First-principles data

According to rVV10, A15 V3Ga (Pm-3n, #223) has an energy of formation of -0.13 eV/atom. According to DFT-HSE06, Ni3Ti-type TiPd3 has an energy of formation of -0.73 eV/atom. In the lab, it shows a formation enthalpy of -260 kJ/mol (powder, direct synthesis calorimetry). According to DFT-PBE, Pd2Al (Pnma, #62) has an energy of formation of -0.82 eV/atom. According to r2SCAN+rVV10, BaV2O5(SeO3) (Pnma, #62) has an energy of formation of -2.37 eV/atom. According to r2SCAN, corrected for spin-orbit coupling, PbBiO2Cl (Cmcm, #63) has an energy of formation of -1.29 eV/atom. According to DFT-PBEsol, Bi2Mo3O12 (P21/c) has an energy of formation of -1.82 eV/atom. According to PET-OMATPES (a learned potential that was trained on r2SCAN), at its own relaxed structure and not DFT's, B27-TiB has an energy of formation of -0.89 eV/atom. Experiment gives TiB (Pnma) a formation enthalpy of -160 kJ/mol, or -0.829 eV/atom (298 K). At the BLYP level, cubic Laves phase LaIr2 shows an energy of formation of -0.82 eV/atom. According to PET-OMATPES (a learned potential that was trained on r2SCAN), at its own relaxed structure and not DFT's, LaRh (Cmcm, #63) has an energy of formation of -0.79 eV/atom. Measurements on LaRh (Cmcm) find a formation enthalpy of -113 kJ/mol (298 K, high temperature calorimetry). At the PBE+D3 level, Pd2Ga (Pnma, #62) shows an energy of formation of -0.66 eV/atom. In the lab, it shows a formation enthalpy of -193 kJ/mol (give or take 0.021, by high-temperature direct synthesis calorimetry). According to DFT (LDA), YGG (Y3Ga5O12) has an energy of formation of -2.91 eV/atom. At the DFT (LDA) level, GdAlO3 perovskite (Pnma) shows an energy of formation of -3.69 eV/atom. Measurements on it find a formation enthalpy of -1785 kJ/mol, or -3.7001 eV/atom (perovskite, 298 K). At the MACE-MPA-0 (a learned potential that was trained on PBE), at its own relaxed structure and not DFT's level, Fe2MnGa (Fm-3m, #225) (remark: in space group I4/mmm) shows an energy of formation of -0.06 eV/atom. According to rev-vdW-DF2, kagome metal CsTi3Bi5 has an energy of formation of -0.33 eV/atom. According to HSEsol, TaCl3 (C2/m, #12) has an energy of formation of -1.37 eV/atom. As measured, TaCl3 (phase not stated) has a formation enthalpy of -130.5 kcal/mol (298 K). At the BLYP level, reedmergnerite (NaSi3BO8) shows an energy of formation of -2.71 eV/atom. At the PBE0 level, hexagonal YAlO3 (P6_3/mmc, #194) shows an energy of formation of -3.39 eV/atom. Experiment gives YAlO3 (perovskite, Pnma) a formation enthalpy of -1813.4 kJ/mol (298 K). At the rVV10 level, Zn3P2S8 (P-4n2, #118) shows an energy of formation of -0.49 eV/atom. At the DFT-HSE06 level, antiferroelectric orthorhombic PbHfO3 shows an energy of formation of -2.57 eV/atom. At the DFT-r2SCAN level, RbInS2 (C2/c, #15) shows an energy of formation of -1.18 eV/atom. At the revPBE+D3 level, tetragonal Nb5Ge3 shows an energy of formation of -0.59 eV/atom. At the optB86b-vdW level, AlB2-type HfB2 shows an energy of formation of -1.05 eV/atom. When HfB2 (P6/mmm) is measured, the formation enthalpy is -328.5 kJ/mol (298 K, fluorine bomb calorimetry). At the DFT-PBE level, cubic Ag2MoO4 shows an energy of formation of -1.17 eV/atom. As measured, it has a formation enthalpy of -839.3 kJ/mol. At the DFT-PBE level, Ba2TiO4 (P2_1/c, #14) shows an energy of formation of -3.03 eV/atom. When it is measured, the formation enthalpy is -2233.4 kJ/mol (monoclinic, 298 K).